Simulation summary

crystal  space group  functional  average volume per atom [Å³/atom]  experiment
rhombohedral zinc metagermanate (ZnGeO₃)  R32  r2SCAN meta-GGA  9.8  -
UAsTe  P4/nmm  PET-OMat-S (machine-learned potential)  25.2  volume 25.36 Å³/atom (diffraction)